formula; space group; measured; theory; volume [Å³/atom]
orthorhombic Y5Al2Bi2; #64; -; PBEsol; 27.3
tetragonal HfNbAg; #129; -; r2SCAN; 18.8
AgCuInGaTe4; I-4; -; r2SCAN; 30.5
TaON; C2/m; volume = 13.51 Å³/atom (diffraction); r2SCAN; 13.5
trigonal CaMg5As4; #164; -; r2SCAN; 22.2
monoclinic Mg3Ga2Se6; #5; -; r2SCAN; 25.9
Mg3MoO6; R-3; -; r2SCAN; 10.8
TiTaSi; Fddd; -; r2SCAN; 15.8
orthorhombic SrPtGa; #62; -; r2SCAN; 21.9
anti-Ruddlesden–Popper Ca4As2O; -; -; r2SCAN; 22.6
trigonal BiGeTe3; #162; -; optB86b-vdW; 33.7
La2ZrO5; Pnma; -; r2SCAN; 16.5
cubic MoGe; #198; -; r2SCAN; 15.3
cubic Ti3Al2O; #213; -; r2SCAN; 13.6
Ti6Ga2H; Fm-3m; -; r2SCAN; 14.4
MnCo2Ga8; Cmmm; -; r2SCAN; 16.2